Computed values

Crystal  Space group  Case  Method  Remark  Calculated band gap [eV]  experiment
filled skutterudite LaRu4As12  Im-3  -  r²SCAN  -  0.00  band gap = 0 eV (filled skutterudite, a metal, no gap)
Sr3SiO5  P4/ncc  -  r²SCAN  -  4.65  -
Sm2CoScO6  P21/c  -  r²SCAN  4f levels left out  2.05  -
NbV0.25P0.75O5  Pnma  random alloy  HSE06  -  3.83  -
Cs2HgHfCl6  R-3m  -  r²SCAN+rVV10  -  3.42  -
Sr1.9Ba1.1V2O8  R-3m, #166  random substitutional alloy  HSE06  The cell didn't keep the structure that is given, since the atoms of one kind of site moved 0.17 Å together, so its values are those of a distorted form  5.33  -
Y4.5In1.5WO12  R-3, #148  random substitutional alloy  HSE06  -  4.54  -
GeSi7O16  P3121  -  r²SCAN  -  6.07  -
Be0.967V0.033Se  F-43m, #216  random substitutional alloy  HSE06  -  2.11  -
GdTi0.375Sc0.625O3  Pnma, #62  random substitutional alloy  HSE06  -  2.42  -
(Ba0.893Sr0.107)2In2O5  Ima2, #46  random substitutional alloy  HSE06  -  2.21  -
Lu0.875Bi0.125VO4  I41/amd  random alloy  HSE06  -  4.15  -
BaCr0.25Co0.75P2O7  P-1, #2  random substitutional alloy  HSE06  -  3.49  -
Mo0.75Ru0.25S2  R3m, #160  random substitutional alloy  HSE06  -  0.64  -
GdTi0.75Al0.25O3  Pnma, #62  random substitutional alloy  HSE06  -  2.16  -
Sr1.875Ca1.125SiO  Pnma, #62  random substitutional alloy  HSE06  -  0.62  -
LaSbP (75.6% P)  Fm-3m, #225  random substitutional alloy  HSE06  -  0.00  -
Ti3TaS8  R-3m, #166  -  r²SCAN+rVV10  -  0.00  -
InAlP (63.1% In)  F-43m, #216  random substitutional alloy  HSE06  -  2.29  -
Bi1.722In0.278Se3  R-3m  random alloy  HSE06  -  1.15  -
Ca2Cu6P5  I4/mmm, #139  -  r²SCAN  -  0.00  band gap = 0 eV (a metal, no gap)
Zr0.743Ce0.257O2  Fm-3m, #225  random substitutional alloy  HSE06  -  3.67  -
Pt0.75Mo0.25Se2  P-3m1, #164  random substitutional alloy  HSE06  -  0.53  -
Hf0.367Ti0.633S3  P21/m, #11  random substitutional alloy  HSE06  -  1.36  -